Simulation summary

wolframite-type nickel(II) molybdate, Ca$_{Mo}$ defect, 1 in every 4 substituted
functional: r2SCAN+rVV10
remark: not the ground state
calculated largest eigenvalue gap in the neighborhood of the Fermi level: 0.233 eV
calculated energy gap between occupied and unoccupied states: 0.233 eV
experimental value: undoped NiMoO4 (P2/c): band gap = 1.7 eV (polycrystal, 295 K, optical reflectance edge)

HfNbO4 (space group P-42_1m), P incorporated on the O sublattice (next to 2 Hf and 1 Nb), substitution level 1/16
functional: SevenNet-l3i5 (machine-learned potential)
substitution energy: 5.7 eV

LaAl3S6 (space group R3)
functional: HSE06
mean atomic volume: 19 Å³ per atom

NbW$_3$S$_3$Se$_5$ (space group Cm, #8), V$_{W}^{0}$ defect (site 2 of 3), 24-atom supercell, referenced to the pure elements
functional: PET-MAD-S 1.6 (machine-learned potential)
remark: doubtful: it includes the strain energy of another functional's geometry
formation energy: 4.0 eV